DFT results

DFT-PBE gives SmRu7 [Fm-3m, No. 225] a density of 11.69 g/cm³, an energy above competing phases of 365 meV/atom and a states at Fermi level of 1.32 per eV per atom. DFT (r2SCAN) predicts that AgAu [Pmma, No. 51] has a shear modulus of 31 GPa and a Young's modulus of 86 GPa. DFT (r2SCAN) predicts that RbB6H [Pm-3m, No. 221] has a volume of 10 Å³/atom. r²SCAN+rVV10 gives Ba2SnOS3 [Ama2, No. 40] a density of 4.47 g/cm³ and a cohesive energy of 4.82 eV/atom. DFT (r2SCAN) gives PaRu2Tl [Fm-3m, No. 225] a volume of 19 Å³/atom. DFT-PBEsol gives TlGaF4 [P4/mbm, No. 127] an energy of formation of -2.4 eV/atom. G0W0@r²SCAN predicts that CaSiF6 [P312, No. 149] (start: r²SCAN) has a least direct gap by G0W0 from r2SCAN of 13.15 eV and an excess of the least direct gap over the band gap by G0W0 from r2SCAN of 0.05 eV. a learned potential, on a structure that the potential relaxed and DFT didn't predicts that Ca3Ti4F22 [P1, No. 1] has a volume by a learned potential, on a structure that it relaxed and DFT didn't of 14.94 Å³ per atom, a formation energy by a learned potential, on a structure that it relaxed and DFT didn't of -3.703 eV per atom and an energy above rivals by a learned potential, on a structure that it relaxed and DFT didn't of 52 meV per atom. a Pourbaix diagram (r²SCAN+rVV10, with tabulated energies of ions and oxides) gives Bi4OSe2 [R-3m, No. 166] a largest share of its atoms other than O and H that dissolve or leave as gas at pH 7 from −0.7 to 0.7 V of 67 %, a volume of the solids with oxygen that it turns into where it is least stable at pH 7 from −0.7 to 0.7 V, over its own of 0.0 and a largest driving force to decompose in water at pH 7 from −0.7 to 0.7 V of 0.84 eV per atom. r²SCAN+U gives Ba2Bi2NiO6 [Ccc2, No. 37] a largest atomic moment of 1.63 μB, a magnetisation of 0.00 T and a lead of parallel spins over the best other order of -65 meV per magnetic atom. r²SCAN+U gives V2Cl5F [Fdd2, No. 43] an energy of formation of -1.8 eV/atom. hybrid DFT (HSE06) gives CsGa3As2Se2 [I-4m2, No. 119] a calculated least direct gap of 1.61 eV. r²SCAN+rVV10 predicts that Pb2Zn3F12 [R-3, No. 148] has a volume of 14 Å³/atom. DFT (r2SCAN) gives Sc3Ga2Si [Cmcm, No. 63] a volume of 19 Å³/atom. DFT (r2SCAN) predicts that Co9P [P4/m, No. 83] has an energy of formation of 0.0 eV/atom. r²SCAN+U predicts that CaCr2O4 [P21/m, No. 11] has an energy of formation of -2.7 eV/atom. When CaCr2O4 (Pnma) is measured, the formation enthalpy is -1830 kJ/mol (298 K, thermochemical tables).